Task: estimate the PBE result for PbSnO3 (No. 155).
Answer: calculated band gap 1.4 eV
In experiments on PbSnO3 (Fd-3m), the band gap is 2.8 eV (powder, UV-vis diffuse reflectance).

Q: What does HSE06@PBE give for CdSnO3 (No. 12)?
A: The calculated band gap is 2.0 eV.
In experiments on CdSnO3 (Pnma), the optical gap is 3.0 eV (at an unstated temperature).